Simulation summary

Li2CdSiS4 (I-4)
functional: PBE
CBM effective mass: 0.36 m0

Cd3 Mg1 Se2 Te2 (P3m1)
functional: PBEsol
atomic volume: 31 Å^3/atom

Mo1 Te2, freestanding sheet, -1.6% uniaxial strain in its plane, at right angles to a shortest lattice vector
functional: HSE06@PBE
electron affinity (EA): 3.3 eV

F7 Na2 Ni1 Sb1 (Imma)
functional: r2SCAN
largest on-site spin moment: 1.750 μ_B

Cu1 Ta1 (R-3m)
functional: PET-OMat-S (machine-learned potential)
atomic volume: 16 Å^3/atom

Ru, +2.25% biaxial strain in the (0001) plane
functional: rSCAN
D(E) averaged from about 0.2 eV below to about 0.2 eV above EF: 0.780 states/eV per atom
mean Fermi velocity ⟨vF⟩: 6.847 10⁵ m/s

ordered Sc0.5In0.5N (P3m1)
functional: PET-OMAD-S+D3(BJ) (machine-learned potential)
frequency of the lowest Γ-point optical mode (negative values denote imaginary frequencies): 115.0 1/cm

Ge1 Sb1 Sc1 Te4 (R3m), -1% biaxial strain in the (0001) plane
functional: r2SCAN+rVV10
remark: doubtful
D(E) averaged from about 0.2 eV below to about 0.2 eV above EF: 0.062 states/eV per atom

Na2 Nb1 O6 P1 (R32)
functional: MACE-MPA-0+D3(BJ) (machine-learned potential)
ΔEf: -2.1 eV atom⁻¹

ordered Ge0.125Si0.875 (Cm), at 2 GPa
functional: Tersoff (force field)
frequency of the lowest Γ-point optical mode (negative values denote imaginary frequencies): 142.5 1/cm

Cu1 Rh1 (Pmma), +1.2% uniaxial strain along [010]
functional: PBE
net magnetic moment μ: 0.4 μB per atom

ordered Sb2Se0.5Te2.5, freestanding sheet, +1% biaxial strain in its plane
functional: PBE
theoretical smallest valence-to-conduction band gap at the same k-point: 0.877 eV

Mn1 O3 Sr1 (Pm-3m)
functional: r2SCAN+rVV10
atomic volume: 11 Å^3/atom
observed: Mn1 O3 Sr1 (P63/mmc): volume = 11.64 Å³/atom (diffraction)

In2 Sn1 Te4, freestanding sheet
functional: revPBE
E_vac − EF: 4.9 eV

AgCaP (P-62m)
functional: r2SCAN
mass density: 4.966 g/cm^3
average nearest-neighbour interatomic distance: 2.758 Å
unit cell dimension a: 7.034 Å
c: 4.190 Å
average distance from the Ag site to its 12 nearest neighbors: 3.036 Å
observed: a = 7.045, c = 4.174 Å (powder, Guinier X-ray diffraction)

W4S3Se5 (Cm), Cm order with 40% unlike pairs
functional: GFN1-xTB (tight binding)
atomic volume: 18 Å^3/atom